DFT results

triclinic Li2H6SeSO10 (P1, triclinic) | PBEsol | total (electronic + ionic) dielectric constant 6.2
wurtzite CdSe (P63mc) | AM05 | elastic stiffness constant C33 77.69 GPa | elastic stiffness constant C44 12.75 GPa | Poisson's ratio from the Hill-averaged bulk and shear moduli 0.360 | longitudinal sound velocity vl (polycrystalline) 3.564 km s⁻¹ | transverse acoustic velocity vT in polycrystalline form 1.667 km s⁻¹ | elastic Debye temperature θD 181.8 K [expt.: C33 = 83.6 GPa (hexagonal), C44 = 13.4 GPa, Poisson's ratio = 0.37, longitudinal speed of sound = 3.86 km/s (300 K), transverse speed of sound = 1.59 km/s, Debye temperature = 182 K]
trigonal AlBN2 (P3m1, trigonal), uniaxial [0001] strain of +1.2% | PBEsol | strain energy per atom 2.164 meV atom⁻¹ | axial stress under uniaxial loading (tensile positive) 7.131 GPa
orthorhombic Zr3CN2 (Immm, orthorhombic) | LAK (remark: doubtful: it includes the strain energy of another functional's geometry) | ΔHf -1.60 eV atom⁻¹
trigonal ordered InSe0.75S0.25 (P3m1, trigonal) | PBE+D3(BJ) (remark: without LO-TO splitting) | highest-frequency Γ mode without LO–TO splitting 262 1/cm
L12 Cu3Au | PBE | electronic density of states near the Fermi level (within about 0.2 eV) 0.271 states/eV per atom
Sr2Mn2O5 (Pbam), spins ferromagnetic | PBEsol+U | maximum site-projected spin moment 3.725 μB [expt.: Sr2Mn2O5 (Pbam): ordered moment = 3.44 μB (for Mn, at 20 K, by neutron diffraction, on a powder)]
trigonal MgAl2SiO6 (P-3m1, trigonal) | PBEsol+D3(BJ) | electron effective mass m* 0.46 m₀
3R-MoSSe (R3m), -1% biaxial strain in the (0001) plane | rVV10 | theoretical min. direct gap 1.804 eV
Cs2SnF6 (Fm-3m) | PET-MAD-S 1.6 (machine-learned potential) | longitudinal sound velocity vl (polycrystalline) 3.138 km s⁻¹ | transverse acoustic velocity vT in polycrystalline form 2.068 km s⁻¹ | elastic Debye temperature θD 243.2 K
monoclinic ZrTi3Si3Ge (Pm, monoclinic), ε_biax = -2.25% in the (001) plane | PBE | length of lattice vector a 5.014 angstrom | b lattice parameter 3.632 angstrom | unit-cell edge length c 6.860 angstrom | ρ_calc 5.207 g/cm3 | mean nearest-neighbor separation 2.508 angstrom | shortest Ge–neighbor distance in the first coordination shell 2.482 angstrom
molybdenum disulfide (MoS2), ultrathin sheet | HSE06+SOC | valence band maximum below the vacuum level 6.29 eV